calcium titanium oxide (CaTiO<sub>3</sub>) in P4mm, on the lattice of PbTiO3 / PBE0 / calculated min. direct gap: 5.120 eV; vs experimental value: unstrained CaTiO3 (orthorhombic perovskite, Pnma): smallest direct gap 3.5 eV (Gamma-Gamma, approximate)
wurtzite AlN, +2.4% uniaxial strain along [11-20] / HSE06@PBE / calculated min. direct gap: 5.351 eV; vs experimental value: unstrained AlN (P63mc): band gap 6.3 eV (direct)
ordered Zr<sub>0.5</sub>Hf<sub>0.5</sub>O<sub>2</sub> in P-4m2, +2% biaxial strain in the (001) plane / GLLB-SC / calculated min. direct gap: 6.994 eV
ordered AlP<sub>0.5</sub>As<sub>0.5</sub> in P3m1 / r2SCAN+D4 / calculated min. direct gap: 2.410 eV
ordered CdSe<sub>0.5</sub>Te<sub>0.5</sub> in P3m1 / DFT-r2SCAN / calculated min. direct gap: 0.651 eV
ordered CdS<sub>0.5</sub>Se<sub>0.5</sub>, 2D form / DFT-HSE06 / calculated min. direct gap: 1.438 eV
ordered Si<sub>0.75</sub>Ge<sub>0.25</sub>O<sub>2</sub> in C2 / optB88-vdW / calculated min. direct gap: 4.366 eV
copper yttrium sulfide (CuYS<sub>2</sub>) in Pnma / DFT-HSE06 / calculated min. direct gap: 2.196 eV
SrCaAsI in Pmm2 / rev-vdW-DF2 / calculated min. direct gap: 0.964 eV
lithium arsenide (Li<sub>3</sub>As) in Fm-3m / GW (G₀W₀@PBE) / calculated min. direct gap: 3.228 eV
ordered In<sub>0.75</sub>Ga<sub>0.25</sub>Se in I-42m / vdW-DF-cx (remark: doubtful: the gap is so narrow that the bands may be crossed or inverted) / calculated min. direct gap: 0.039 eV
ordered Ga<sub>0.5</sub>Al<sub>0.5</sub>Sb in R3m, -4.5% uniaxial strain along [11-20], other dimensions held / DFT-PBE / calculated min. direct gap: 0.450 eV
CdZn4SSe4 in Imm2 / revPBE+D3(BJ) / calculated min. direct gap: 1.249 eV
orthorhombic-I HfO<sub>2</sub> in Pbca, on the lattice of TiO2 / DFT-HSE06 / calculated min. direct gap: 5.350 eV; vs experimental value: unstrained HfO2 (monoclinic, P21/c): smallest direct gap 5.61 eV (powder, 300 K, diffuse reflectance)
ordered Ba<sub>0.5</sub>Sr<sub>0.5</sub>Zr<sub>0.5</sub>Ti<sub>0.5</sub>O<sub>3</sub> in Pmmm / RPBE / calculated min. direct gap: 2.426 eV
ordered Cs<sub>0.5</sub>Na<sub>0.5</sub>Cl in R-3m, +3% biaxial strain in the (0001) plane, other dimensions held / HSE06@PBE / calculated min. direct gap: 5.711 eV
Sc3BN4 in R-3m / DFT-r2SCAN / calculated min. direct gap: 1.769 eV
lithium fluoride (LiF) in I4/mmm / HSE06@PBE / calculated min. direct gap: 9.261 eV; vs experimental value: LiF (Fm-3m): band gap 13.6 eV (direct)
beryllium cadmium mercury selenide (BeCd<sub>2</sub>HgSe<sub>4</sub>) in Pmm2 / DFT-PBE / calculated min. direct gap: 0.500 eV
zinc blende BP, +2.4% biaxial strain in the (110) plane / DFT-PBEsol / calculated min. direct gap: 2.877 eV; vs experimental value: BP (F-43m): smallest direct gap 4.25 eV (film, photo- and electroreflectance)
MgZnO2 in P-4m2, +1.5% biaxial strain in the (001) plane / DFT-r2SCAN / calculated min. direct gap: 2.526 eV; vs experimental value: MgZnO2 (alloy, P63mc): band gap 4.5 eV (film)
ordered K<sub>0.5</sub>Li<sub>0.5</sub>HS in P-4m2, at 4 GPa / GW (G₀W₀@LDA) / calculated min. direct gap: 5.009 eV
SnPbSSe in Pm, -1.5% uniaxial strain along [010] / B3PW91 / calculated min. direct gap: 1.775 eV
In<sub>5</sub>AlP<sub>4</sub>As<sub>2</sub> in P3m1 / HSE06@PBE / calculated min. direct gap: 1.118 eV
ordered Hf<sub>0.5</sub>Zr<sub>0.5</sub>GeO<sub>4</sub> in C2/m, +0.5% uniaxial strain along [010] / HSE06@PBE / calculated min. direct gap: 3.118 eV
indium phosphide (InP) in R-3m, at 12 GPa / GW (G₀W₀@PBE) / calculated min. direct gap: 1.533 eV; vs experimental value: InP (cubic (-43m), F-43m) at ambient pressure: band gap 1.35 eV
LiScAs<sub>2</sub>O<sub>7</sub> in C2 / DFT-HSE06 / calculated min. direct gap: 5.612 eV
ordered GeS<sub>0.25</sub>Se<sub>0.25</sub>Te<sub>0.5</sub> in Pm, at 1.5 GPa / HSE06@PBE / calculated min. direct gap: 0.860 eV
ScGaAs2O8 in P-4, on the lattice of ScGaP2O8 / DFT-PBEsol / calculated min. direct gap: 4.023 eV
Ga<sub>2</sub>AlP<sub>2</sub>Sb in I-4m2 / PBE+D3(BJ)+SOC / calculated min. direct gap: 0.312 eV
magnesium oxide (MgO) in Fm-3m, -1.2% biaxial strain in the (111) plane / GW (G₀W₀@PBE) / calculated min. direct gap: 7.097 eV; vs experimental value: unstrained MgO (rock-salt, Fm-3m): band gap 7.8 eV (approximate)
HfZrSi2O8 in I-4m2, +1.5% biaxial strain in the (001) plane / DFT-PBEsol / calculated min. direct gap: 4.949 eV